Calculated properties

compound & symmetry & case & functional & remark & result & experiment \\
\hline
TaSnS$_4$ & P2/m, #10 & - & r2SCAN & - & density of states within about 0.4 eV of the Fermi level 0.306 states/eV per atom & - \\
RhGe & Pnma & (100) surface, 11.3 Å film & PET-OMat-S (machine-learned potential) & - & surface energy 1.8 J/m2 & - \\
Li$_3$Sb & Fm-3m, #225 & - & HSEsol & - & theoretical smallest direct gap 3.029 eV & Li3Sb (Fm-3m): smallest direct gap = 3.1 eV (film, optical) \\
In2AlSb2As & P3m1 & neutral Sb vacancy (next to 4 In), 24-atom cell & PBEsol & - & mean outward shift of the defect site's first shell of neighbours -0.234 Å; largest shift of a host atom 0.476 Å & - \\
PtMo$_3$Te$_4$Se$_4$ & Pm, #6 & - & PBE & - & density of states within about 0.4 eV of the Fermi level 0.359 states/eV per atom & - \\
ordered Ga$_{0.5}$Al$_{0.5}$Bi & P1, #1 & substitutional arsenic impurity at the bismuth site (As$_{\mathrm{Bi}}$) (site 6 of 6), on 1 of 12 sublattice sites & r2SCAN & - & substitution energy -0.8 eV & - \\
ordered MoS$_{0.5}$SeTe$_{0.5}$ & P3m1, #156 & substitutional bismuth impurity at the tellurium site (Bi$_{\mathrm{Te}}$), biaxial ε$_∥$ = +1.6% on (0001), doping level 1/4 & LDA & - & theoretical gap between filled and empty levels 0.000 eV & - \\
baddeleyite-type NbNO & P2$_1$/c, #14 & (010) face, 10.0 Å thin film & HSE06@PBE & - & theoretical band gap 1.9 eV & NbNO (P21/c): band gap = 2.1 eV (film) \\
ordered W$_{0.75}$Mo$_{0.25}$Te$_2$ & P-6m2, #187 & neutral antisite tungsten on the tellurium sublattice (W$_{\mathrm{Te}}$) (site 3 of 4), 36-atom cell, chemical potentials of the pure elements & PET-OMat-S (machine-learned potential) & doubtful: it includes the strain energy of another functional's geometry & formation energy 4.2 eV & - \\
MgAl & Fd-3m & (001) surface, 6.4 Å film & PBEsol & - & surface energy 0.9 J/m2 & - \\
BAlAsSb & P3m1 & (11-20) surface, 7.5 Å film & PBEsol & - & surface energy 0.2 J/m2 & - \\
CoNiB$_2$ & Pmn2$_1$, #31 & (100) face, 7.4 Å thin film & r2SCAN+rVV10 & doubtful: it includes the strain energy of another functional's geometry & surface energy 3.3 J/m2 & - \\